First-principles data

compound	space group	case	measured	theory	remark	volume [Å³/atom]
Sr₂TiSnO₆	I4/m	+3% strain applied along the [110] axis	-	SevenNet-0 (machine-learned potential)	-	13.2
Ti₃V₃C₂N₄	C2/m	-	-	r²SCAN	-	9.3
Ba₂SrTi₃O₉	P4mm	-	-	rSCAN	-	12.6
NaCdSb	Pnma	biaxial ε_∥ = +1.2%, (100) plane	-	r²SCAN	-	27.4
TiSi₂O₆	C222	-	-	PET-OMat-S (machine-learned potential)	-	16.0
La₂AgZnSb₄	P-4m2	-	-	PET-OMAD-S (machine-learned potential)	-	25.2
SrCaTi2O6	Pmm2	-	-	rigid-ion Morse (force field)	doubtful	11.7
CaZnC2O6	R-3	-	-	MACE-MPA-0 (machine-learned potential)	-	11.2
PtCu₅	Cmmm	-2% strain applied along the [001] axis	-	r²SCAN	-	12.2
MnZn₂S₃	I-4m2	-	-	PBEsol	-	19.3
InGaTe2	I222	-1.2% biaxial strain in the (001) plane	-	PBEsol	-	27.8
GeHf₂N₄	Pm	-	-	optB88-vdW	-	15.5
MnRhAg₂	Fm-3m	external pressure of 3 GPa	-	PBE	doubtful	15.9
SnGeSi₂O₈	P1	+1.6% strain applied along the [001] axis	-	rigid-ion Morse (force field)	-	18.1
Ge3Sn	P3m1	-	-	r²SCAN	-	25.8
zinc-blende GaAs	-	-	volume 22.59 Å³/atom (diffraction)	LDA	-	22.2
ordered Sn₀.₅Ge₀.₅F₄	C2/m	+2% strain applied along the [010] axis	-	PBE+D3(BJ)	-	13.6
LiAg₂Cd	Fm-3m	-	-	MACE-MPA-0 (machine-learned potential)	-	18.2
gamma-TiCu	P4/nmm	external pressure of 2 GPa	TiCu (P4/nmm) at ambient pressure: volume 14.22 Å³/atom (diffraction)	EAM (force field)	-	14.6
SiO₂	Fd-3m	-	volume 15.04 Å³/atom (diffraction)	PET-OMAD-S+D3(BJ) (machine-learned potential)	-	17.0
Na₂ZnSiO₄	Pc	biaxial ε_∥ = -1.2%, (001) plane	unstrained Na2ZnSiO4 (Pc): volume 12.51 Å³/atom (diffraction)	PBE	-	12.9
BaSrTi₂O₆	Amm2	biaxial ε_∥ = +1.2%, (001) plane	-	SevenNet-l3i5+D3(BJ) (machine-learned potential)	-	12.8
ordered NiGe₀.₁₂₅Si₀.₈₇₅	Pm	biaxial ε_∥ = -2%, (100) plane	-	MACE-MPA-0 (machine-learned potential)	-	12.1
B2 CoGa	Pm-3m	-1.6% uniaxial strain along [111]	unstrained CoGa (Pm-3m): volume 11.92 Å³/atom (diffraction)	r²SCAN	-	11.5
NbSi₂	P6/mmm	-	NbSi2 (P6222): volume 14.60 Å³/atom (diffraction)	PBEsol	-	14.5
omega-phase Ti	-	-	Ti (P63/mmc): volume 17.66 Å³/atom (diffraction)	spline MEAM (force field)	-	17.2
Cs₂PbSnI₆	P4/m	biaxial ε_∥ = -2.4%, (001) plane	-	PBEsol	-	44.6
CuAu-I ordered In₀.₅Ga₀.₅As	-	biaxial ε_∥ = +1.5%, (001) plane	-	PBEsol	-	25.8
ZrSi₅N₈	I-4	+0.8% strain applied along the [100] axis	-	GFN1-xTB (tight binding)	-	11.0
Si₂CGe	P3m1	biaxial ε_∥ = +2%, (0001) plane	-	GFN1-xTB (tight binding)	-	18.1
CoPtAsI	P3m1	-	-	PBE	-	19.7
D023 TiAl3	I4/mmm	-	-	MACE-MPA-0 (machine-learned potential)	-	15.5